According to LDA, a TaNaN2(1 1 0) slab in I-42d (7.5 Å thick film) has a calculated band gap of 0.92 eV.
According to HISS, a Sn2Pt3(1 1 0) slab in Pnma (8.9 Å thick film) has a calculated band gap of 0.00 eV.
At the LDA level, an isolated sheet of MnTiS4 in P2/m (layer number N = 1) shows a calculated band gap of 0.00 eV.
At the HISS level, the (110) surface of Nb2VAu in P4/mmm (9.1 Å film) shows a calculated band gap of 0.00 eV.
According to PBEsol, a Ni4ScAs2(0 0 1) slab in P4_2/mnm (7.4 Å thick film) has a calculated band gap of 0.00 eV.
At the r2SCAN level, a SrBa2Ge6(1 0 0) slab in Immm (7.0 Å thick film) shows a calculated band gap of 0.00 eV.
According to CAM-B3LYP, BiY3C6N12 in R3 has a calculated band gap of 7.15 eV.
Experimentally, ScNbO4 (P2/c) has an optical gap of 4.8 eV (from a fit with excitons, not a Tauc plot, at room temperature, by diffuse reflectance, on a powder). At the r2SCAN+rVV10 level, a scandium orthoniobate(1 1 0) slab in C2/m (11.1 Å thick film) shows a calculated band gap of 3.88 eV.
At the HSE06 level, a Ga5CoIr6(0 0 1) slab in Immm (19.1 Å thick film) shows a calculated band gap of 0.00 eV.
According to HSE06, a Ga2IrTi5(1 0 0) slab in I4/mmm (6.8 Å thick film) has a calculated band gap of 0.00 eV.
According to HSE06, an Ir5W4Ta(1 1 0) slab in P4/mmm (7.8 Å thick film) has a calculated band gap of 0.00 eV.
In experiments on W0.2Mo0.8S2 (alloy), the optical gap is 1.82 eV (A exciton emission peak, exfoliated monolayer, photoluminescence). At the r2SCAN level, ordered W0.2Mo0.8S2 in Cm shows a calculated band gap of 1.03 eV.
According to HISS, GaAgPtMg in F-43m has a calculated band gap of 0.00 eV.
At the HSE03 level, SiAsS in P-1 shows a calculated band gap of 1.81 eV.
At the r2SCAN level, an InTi4SbN2(11-20) slab in P-6m2 (6.3 Å thick film) shows a calculated band gap of 0.00 eV.
At the HSE06 level, a Ti2Ge(1 0 1) slab in P4/nmm (9.7 Å thick film) shows a calculated band gap of 0.00 eV.